* NaLiAg2HfS4 in P-42m, -1% biaxial strain in the (001) plane: SCAN calculated E_gap 2.10 eV
* Ca3S2BrCl in Cm: DD-RSH-CAM+SOC calculated E_gap 5.45 eV
* Cd5S3SeTe in Imm2: revPBE0+SOC calculated E_gap 1.84 eV
* AlAsO4 in I-4, +3% biaxial strain in the (001) plane: HSE06 hybrid DFT calculated E_gap 6.41 eV
* CaMg2P2 in P-3m1, -3.6% uniaxial strain along [0001], other dimensions held: r2SCAN meta-GGA calculated E_gap 1.53 eV
* manganese monoxide in Cmc2_1: r²SCAN+rVV10 calculated E_gap 0.59 eV; vs expt.: MnO (Fm-3m): band gap = 3.6 eV
* ZnSiGeO5 in C2/c: HSE06 hybrid DFT calculated E_gap 4.46 eV
* Ga7AlN5As3 in P3m1, -4.5% biaxial strain in the (0001) plane: HSEsol calculated E_gap 0.00 eV
* CdHOF in Pmn2_1: HISS calculated E_gap 4.75 eV
* KCdTlCl6 in P312: MS-PBEl calculated E_gap 2.66 eV
* AlInTe2 in P4/mmm: LAK calculated E_gap 0.00 eV
* AlN in Fm-3m, -1% biaxial strain in the (111) plane: N12 calculated E_gap 5.00 eV; vs expt.: unstrained AlN (hexagonal): band gap = 6.2 eV (300 K, direct)